Computed values

Compound  Space group  System  Method  Result  expt.
CdB2CGe  Ima2, #46  at 9 gigapascals  DFT-PBEsol  lattice parameter a 7.128 Å; unit cell dimension b 6.424 Å; unit-cell parameter c 5.359 Å; mass density 5.919 g cm⁻³; average nearest-neighbour interatomic distance 1.800 Å  -
Tm2Fe12P7  P-6  -  DFT-PBE  lattice parameter a 8.921 Å; unit-cell parameter c 3.627 Å  -
ordered Sn0.5Si0.5O2  Pmn21, #31  -  DFT-PBEsol  lattice parameter a 2.961 Å; unit cell dimension b 9.100 Å; unit-cell parameter c 4.427 Å; mass density 5.868 g cm⁻³; average nearest-neighbour interatomic distance 1.860 Å  -
Zr2TiSnS8  C2/m, #12  -  DFT-PBE  lattice parameter a 12.42 Å; unit cell dimension b 7.403 Å; unit-cell parameter c 7.286 Å; mass density 3.587 g cm⁻³; average nearest-neighbour interatomic distance 2.513 Å; lattice parameter β (conventional cell) 123.2 °  -
Mg6Ni16Ge7  Fm-3m  -  DFT-PBE  lattice parameter a 11.53 Å  a = 11.532 Å (Debye-Scherrer powder X-ray diffraction)
TaNb2B2  P4/mbm, #127  -  DFT-r2SCAN  lattice parameter a 6.195 Å; unit-cell parameter c 3.304 Å; mass density 10.18 g cm⁻³; average nearest-neighbour interatomic distance 2.235 Å; shortest Ta–X distance (X in the first shell) 2.524 Å; longest Ta bond length in the first coordination shell 2.816 Å  -
Ti2PdZn  P4/mmm, #123  -  DFT-PBEsol  lattice parameter a 3.199 Å; unit-cell parameter c 5.908 Å; mass density 7.349 g cm⁻³; average nearest-neighbour interatomic distance 2.698 Å; shortest Zn–X distance (X in the first shell) 2.694 Å; longest Zn bond length in the first coordination shell 3.199 Å  -
EuSnN2  P3m1, #156  -  DFT-PBE  lattice parameter a 3.752 Å; unit-cell parameter c 6.030 Å; mass density 6.748 g cm⁻³; average nearest-neighbour interatomic distance 2.171 Å; shortest Eu–X distance (X in the first shell) 2.325 Å; longest Eu bond length in the first coordination shell 2.520 Å  -
PdS2  Pbca  +1% biaxial strain in the (001) plane  PBE+D3(BJ)  lattice parameter a 5.565 Å; unit cell dimension b 5.632 Å; unit-cell parameter c 6.918 Å; mass density 5.224 g cm⁻³; average nearest-neighbour interatomic distance 2.165 Å; shortest Pd–X distance (X in the first shell) 2.354 Å  PdS2 (Pbca): a = 5.46, b = 5.541, c = 7.531 Å (diffraction, on the paper's own axes); unstrained PdS2 (Pbca): density 4.75 g/cm³
CdS  P63mc  -  DFT-PBE  lattice parameter a 4.196 Å; unit-cell parameter c 27.39 Å; mass density 4.596 g cm⁻³; average nearest-neighbour interatomic distance 2.568 Å; shortest Cd–X distance (X in the first shell) 2.567 Å; longest Cd bond length in the first coordination shell 2.570 Å  CdS (hexagonal, P63mc): density 4.826 g/cm³ (single crystal, 298 K)
GaAl6Sb7  I-4m2  -  DFT-PBEsol  lattice parameter a 4.362 Å; unit-cell parameter c 43.03 Å; mass density 4.397 g cm⁻³; average nearest-neighbour interatomic distance 2.667 Å; shortest Sb–X distance (X in the first shell) 2.657 Å; longest Sb bond length in the first coordination shell 2.670 Å  -
MgAl  P2/m  -  DFT-PBEsol  lattice parameter a 5.116 Å; unit cell dimension b 2.979 Å; unit-cell parameter c 7.686 Å; mass density 2.209 g cm⁻³; average nearest-neighbour interatomic distance 2.897 Å; lattice parameter β (conventional cell) 99.21 °  -
La2RuAlO6  P4/mmm, #123  -  DFT-PBEsol  lattice parameter a 3.853 Å; unit-cell parameter c 7.691 Å; mass density 7.299 g cm⁻³; average nearest-neighbour interatomic distance 2.057 Å  -
Ti2TaWAl8  Imm2  +0.75% uniaxial strain along [100]  DFT-PBEsol  lattice parameter a 3.913 Å; unit cell dimension b 7.859 Å; unit-cell parameter c 12.08 Å; mass density 6.044 g cm⁻³; average nearest-neighbour interatomic distance 2.680 Å; shortest Ta–X distance (X in the first shell) 2.708 Å  -
Ti3Ni3Ga2B  Amm2, #38  under biaxial strain of +1% in the (001) plane  DFT-PBEsol  lattice parameter a 3.013 Å; unit cell dimension b 11.61 Å; unit-cell parameter c 6.553 Å; mass density 6.809 g cm⁻³; average nearest-neighbour interatomic distance 2.323 Å; shortest Ga–X distance (X in the first shell) 2.439 Å  -
ordered Na0.5Li0.5O4Cl  Amm2, #38  under biaxial strain of -2.4% in the (100) plane  DFT-PBE  lattice parameter a 7.053 Å; unit cell dimension b 6.646 Å; unit-cell parameter c 6.755 Å; mass density 2.400 g cm⁻³; average nearest-neighbour interatomic distance 1.592 Å; shortest Li–X distance (X in the first shell) 2.152 Å  -
CuAlAsBr  I212121, #24  -  DFT-PBE  lattice parameter a 5.908 Å; unit cell dimension b 6.108 Å; unit-cell parameter c 11.44 Å; mass density 3.947 g cm⁻³; average nearest-neighbour interatomic distance 2.388 Å; shortest Al–X distance (X in the first shell) 2.407 Å  -
HfPdTe4  P-3m1, #164  -  rev-vdW-DF2  lattice parameter a 3.993 Å; unit-cell parameter c 12.00 Å; mass density 7.967 g cm⁻³; average nearest-neighbour interatomic distance 2.793 Å  -
In4NPAs2  Cm, #8  under biaxial strain of +2.4% in the (001) plane  DFT-PBEsol  lattice parameter a 15.36 Å; unit cell dimension b 4.166 Å; unit-cell parameter c 6.955 Å; mass density 5.575 g cm⁻³; average nearest-neighbour interatomic distance 2.398 Å; shortest As–X distance (X in the first shell) 2.576 Å  -
ScTaPb2Ge2  C2, #5  -  DFT-PBE  lattice parameter a 5.640 Å; unit cell dimension b 9.390 Å; unit-cell parameter c 5.500 Å; mass density 10.34 g cm⁻³; average nearest-neighbour interatomic distance 2.853 Å; lattice parameter β (conventional cell) 119.9 °  -
15R-SiC  -  under biaxial strain of +1.5% in the (0001) plane  DFT-PBEsol  lattice parameter a 3.128 Å; unit-cell parameter c 37.67 Å; mass density 3.128 g cm⁻³; average nearest-neighbour interatomic distance 1.895 Å; shortest Si–X distance (X in the first shell) 1.892 Å; longest Si bond length in the first coordination shell 1.910 Å  unstrained SiC (15R, R3m): a = 3.08, c = 37.82 Å, density 3.21 g/cm³
Ag3Sb  Pmmn, #59  under biaxial strain of -1% in the (010) plane  DFT-PBE  lattice parameter a 4.852 Å; unit cell dimension b 6.109 Å; unit-cell parameter c 5.332 Å; mass density 9.359 g cm⁻³; average nearest-neighbour interatomic distance 2.968 Å; shortest Sb–X distance (X in the first shell) 3.015 Å  Ag3Sb (Pmmn): a = 4.85, b = 5.99, c = 5.24 Å (diffraction, on the paper's own axes); unstrained Ag3Sb (orthorhombic): density 9.8 g/cm³
ordered W0.75Mo0.25O3  P4mm, #99  at 12 gigapascals  DFT-PBEsol  lattice parameter a 7.375 Å; unit-cell parameter c 3.841 Å; mass density 6.673 g cm⁻³; longest Mo bond length in the first coordination shell 1.860 Å; change in cell volume -6.076 %  -
GeTe  -  sheet  DFT-PBEsol  lattice parameter a 3.999 Å; unit cell dimension b 10.20 Å; average nearest-neighbour interatomic distance 2.750 Å; out-of-plane distance between the outermost atoms 3.436 Å  -
Ce2ZrO6  Immm, #71  -  DFT-PBE  lattice parameter a 3.799 Å; unit cell dimension b 5.350 Å; unit-cell parameter c 11.30 Å; mass density 6.757 g cm⁻³; average nearest-neighbour interatomic distance 2.263 Å; shortest Ce–X distance (X in the first shell) 2.336 Å  -
Ca4CrRe2O12  R-3m, #166  -  PBE+U  lattice parameter a 5.458 Å; unit-cell parameter c 26.55 Å  -
ordered PbS0.6Se0.4  R-3m, #166  -  DFT-PBEsol  lattice parameter a 4.226 Å; unit-cell parameter c 51.74 Å; mass density 8.031 g cm⁻³; average nearest-neighbour interatomic distance 2.979 Å; shortest Se–X distance (X in the first shell) 3.033 Å; longest Se bond length in the first coordination shell 3.036 Å  -
CdNaAgSnSe4  C2, #5  at 2 gigapascals  DFT-PBE  lattice parameter a 10.91 Å; unit cell dimension b 6.894 Å; unit-cell parameter c 7.696 Å; mass density 5.445 g cm⁻³; average nearest-neighbour interatomic distance 2.647 Å; mean Cd-site bond distance (CN = 8) 3.173 Å  -
α-FeSO4  -  [100] axis strained uniaxially by +1.2%  DFT-PBE  lattice parameter a 5.373 Å; unit cell dimension b 8.102 Å; unit-cell parameter c 6.691 Å; mass density 3.464 g cm⁻³; average nearest-neighbour interatomic distance 1.582 Å; shortest O–X distance (X in the first shell) 1.484 Å  unstrained FeSO4 (α, CrVO4 type, Cmcm): density 3.65 g/cm³ (powder, X-ray density)
ordered Hf0.5Zr0.5O2  Pc, #7  under biaxial strain of -2.4% in the (001) plane  DFT-PBEsol  lattice parameter a 4.935 Å; unit cell dimension b 4.913 Å; unit-cell parameter c 5.332 Å; mass density 8.574 g cm⁻³; average nearest-neighbour interatomic distance 2.043 Å; shortest Zr–X distance (X in the first shell) 2.012 Å  -
K3CuCrO4  Cmcm, #63  -  PBE+U  lattice parameter a 6.224 Å; unit cell dimension b 9.326 Å; unit-cell parameter c 11.19 Å  -
MnGeO3  R3c, #161  under biaxial strain of -3.6% in the (0001) plane  DFT-PBE  lattice parameter a 5.010 Å; unit-cell parameter c 13.77 Å; mass density 5.844 g cm⁻³; average nearest-neighbour interatomic distance 1.915 Å; shortest O–X distance (X in the first shell) 1.884 Å; longest O bond length in the first coordination shell 2.262 Å  unstrained MnGeO3 (orthopyroxene, Pbca): density 4.777 g/cm³ (calculated from lattice constants, X-ray diffraction)